First-principles data

monoclinic Y2ScGaAlN5 (Cm), [100] axis strained uniaxially by +1.5%
functional: vdW-DF-C09
calculated band gap: 0.86 eV

cubic CaScFe4 (F-43m)
functional: PBEsol
formation energy: 0.04 eV per atom

Ti (P6/mmm)
functional: PBE
lattice constant a: 4.573 Å
lattice constant c: 2.827 Å
density: 4.659 g/cm³
mean distance to the nearest neighbour: 2.702 Å
measured: a = 4.625, c = 2.813 Å (ω, hP2, metastable, decompressed); Ti (α (hcp), P63/mmc): density 4.54 g/cm³ (293 K)

rhombohedral GaAlP2 (R3m)
functional: PBE+D3
formation energy: -0.59 eV per atom

orthorhombic Ti2W5 (Fmmm), [100] axis strained uniaxially by +2%
functional: PBEsol
lattice constant a: 3.210 Å
lattice constant b: 4.459 Å
lattice constant c: 30.92 Å
density: 15.23 g/cm³
mean distance to the nearest neighbour: 2.723 Å
shortest distance from Ti to its first shell of neighbours: 2.735 Å

trigonal WMoSe4 (P-3m1), ε_biax = +4.5% in the (0001) plane
functional: rSCAN
calculated smallest direct gap: 0.997 eV
measured: unstrained WMoSe4 (alloy, P63/mmc): smallest direct gap 1.6 eV (80 K, reflectance)

monoclinic PdNiGeSi (Pm), at p = 6 GPa
functional: r2SCAN
longest distance from Ge to its first shell of neighbours: 2.764 Å
change in volume: -3.476 %

rhombohedral Na3AsS3 (R3c)
functional: SevenNet-0 (machine-learned potential)
remark: without LO-TO splitting
highest zone-center phonon frequency: 346 cm⁻¹